First-principles data

[SevenNet-l3i5+D3(BJ) (machine-learned potential)] ZrHf2Si3O12 (P1): average volume per atom = 17 Å³/atom
[DFT (LDA)] CaCdSb (P-62m): average volume per atom = 26 Å³/atom
[PET-OMat-S (machine-learned potential)] Heusler SnCo2Ti, +1% uniaxial strain along [110]: average volume per atom = 14 Å³/atom [measured: unstrained SnCo2Ti (Fm-3m): volume 14.02 Å³/atom (diffraction)]
[GFN1-xTB (tight binding)] AlB3P4 (Imm2): average volume per atom = 19 Å³/atom
[PET-OMAD-S (machine-learned potential)] Nb4TaZrN6 (P3m1): average volume per atom = 11 Å³/atom
[MACE-MPA-0 (machine-learned potential)] AlLa3O6 (P3m1): average volume per atom = 15 Å³/atom
[rVV10] Al4TeSeS2 (P3m1): average volume per atom = 25 Å³/atom
[SevenNet-0 (machine-learned potential)] IrLaSi3 (I4mm): average volume per atom = 18 Å³/atom [measured: volume 17.99 Å³/atom (diffraction)]
[MACE-MPA-0 (machine-learned potential)] HfVO4 (P21/c), +0.8% uniaxial strain along [010]: average volume per atom = 12 Å³/atom
[DFT-PBE] CuNiIr (P3m1): average volume per atom = 13 Å³/atom
[DFT-PBE] TiO2 (P4_2/nmc): average volume per atom = 10 Å³/atom [measured: TiO2 (P42/mnm): volume 10.38 Å³/atom (diffraction)]
[DFT-PBEsol] LuKS2 (R-3m): average volume per atom = 24 Å³/atom [measured: volume 24.61 Å³/atom (301 K, diffraction)]
[PET-MAD-S 1.6 (machine-learned potential)] B3PAs2 (Imm2), +1.6% biaxial strain in the (100) plane: average volume per atom = 13 Å³/atom
[rev-vdW-DF2] MoTaS4 (P-6m2), +1.5% biaxial strain in the (0001) plane: average volume per atom = 19 Å³/atom
[DFT-PBE] SiGa (I-4m2): average volume per atom = 17 Å³/atom
[SevenNet-l3i5 (machine-learned potential)] HfZr3O8 (Pmmm): average volume per atom = 11 Å³/atom
[r²SCAN+rVV10] PtTiS2Se2 (P-3m1): average volume per atom = 21 Å³/atom
[DFT-PBE] MoWN2 (P-6m2), -2% biaxial strain in the (0001) plane: average volume per atom = 10 Å³/atom
[DFT-PBEsol] ZrCuTeO6 (P4_2nm): average volume per atom = 12 Å³/atom
[DFT-r2SCAN] Heusler Co2MnSi (Fm-3m): average volume per atom = 11 Å³/atom [measured: volume 11.09 Å³/atom (diffraction)]
[SCAN] NbMo (Cmmm): average volume per atom = 17 Å³/atom
[PET-OMAD-S (machine-learned potential)] rock-salt AlAs, -3% biaxial strain in the (001) plane: average volume per atom = 17 Å³/atom [measured: unstrained AlAs (F-43m): volume 22.67 Å³/atom (diffraction)]
[DFT-PBEsol] IrSrBaO4 (I4mm): average volume per atom = 14 Å³/atom
[AM05] Y2In3AlN6 (Cm): average volume per atom = 13 Å³/atom